Calculated properties

In the lab, LaScO3 (Pnma) shows a volume of 13.31 Å³/atom (diffraction). DFT-HSE06 gives orthorhombic LaScO₃ (Pnma) a volume of 13.3 Å³ per atom. DFT-PBEsol predicts that GaPS2TeSe (P1) has a volume of 25.4 Å³ per atom. DFT-HSE06 gives trigonal Ga₂NAs (P3m1) (+0.5% biaxial strain in the (0001) plane) a volume of 16.8 Å³ per atom. r²SCAN+rVV10 predicts that CaMnF6 (R-3m) has a volume of 11.3 Å³ per atom. DFT (LDA) gives orthorhombic InGaAl₂Sb₄ (Amm2) a volume of 29.4 Å³ per atom. DFT-HSE06 predicts that tetragonal AgInCl₄ (I4̄) (at 3 GPa) has a volume of 26.2 Å³ per atom. DFT-r2SCAN gives ZnCdHgSe2Te (Cm) a volume of 28.8 Å³ per atom. PET-OMat-S (machine-learned potential) predicts that monoclinic Y₆AsPS₄ (C2/m) has a volume of 22.0 Å³ per atom.